Ti6PtSn2 in No. 189; optB88-vdW (remark: doubtful: it includes the strain energy of another functional's geometry); energy of formation: -0.37 eV per atom
AlB2-type molybdenum diboride; optB88-vdW; volume: 8.9 Å³ per atom [measured: volume = 8.36 Å³/atom (diffraction)]